First-principles data

Within rigid-ion Morse (force field), the (100) surface of ZnMg₃O₄ (I4/mmm) (6.4 Å thick layer) is found to have a surface energy of 1.08 J/m2.
Within GGA-PBE, the (110) surface of NiCu (C2/m) (7.2 Å film) is found to have a magnetic moment of 0.22 μB/atom.
A neutral As vacancy in In3P2As (P3m1) (24-atom cell, from the pure elements) was studied in r²SCAN (remark: doubtful), where its formation energy equals 2.78 eV.
A neutral Sc vacancy defect (site 1 of 3) in Sc₃YO₆ (R3) (40-atom host supercell) was studied in GGA-PBEsol, where its net spin moment of the cell equals 3 μB and its largest spin moment on one atom equals 0.469 μB.
The (100) surface of Mo₂Ta₂CN (I-4m2) (8.7 Å thick layer) was studied in GGA-PBEsol, where its density of states within about 0.2 eV of the Fermi level equals 0.734 states/eV per atom.
Within GGA-PBEsol, MgBe4SSe4 (Imm2) is found to have a calculated widest gap near the Fermi level of 2.324 eV and a calculated gap between filled and empty levels of 2.324 eV.
chalcopyrite cadmium germanium diarsenide was studied in BLYP, where its calculated band gap equals 0.00 eV. When it is measured, the band gap is 0.57 eV.
Within LDA, a 2D sheet of Sn₂GeSe₆ is found to have a calculated band gap of 0.31 eV.
NbTa₂Ge₆ (C222) was studied in LDA, where its density of states within about 0.4 eV of the Fermi level equals 0.349 states/eV per atom.
The (100) surface of MnP-type palladium monosilicide (Pnma) (11.2 Å thick layer) was studied in PW91, where its density of states within about 0.2 eV of the Fermi level equals 0.418 states/eV per atom.
Within WC, NiRuHf₂ (P4/mmm) (remark: doubtful: it includes the strain energy of another functional's geometry) is found to have a formation energy of -0.59 eV/atom.
The (100) surface of CoIrGeSi (P2₁) (13.8 Å thick layer) was studied in r2SCAN+rVV10 (remark: doubtful: it includes the strain energy of another functional's geometry), where its surface energy equals 1.99 J/m2.
Within GGA-PBEsol, the (100) surface of VNb₂N₃ (Pmn2₁) (5.8 Å thick layer) is found to have a work function of 3.70 eV.
LuBiV2O8 (I-4) was studied in mBJ, where its calculated band gap equals 2.90 eV.
The (101) surface of Ni₂B (dinickel boride) (I4/mcm) (6.5 Å thick layer) was studied in MACE-MPA-0 (machine-learned potential), where its surface energy equals 2.74 J/m2.
Within LDA, the (010) surface of MoTiZnO₆ (Cm) (3.7 Å thick layer) is found to have a mean distance to the nearest neighbour of 1.792 Å, a distance between the film's outermost nuclei of 2.378 Å and a shortest distance between two atoms of 1.713 Å.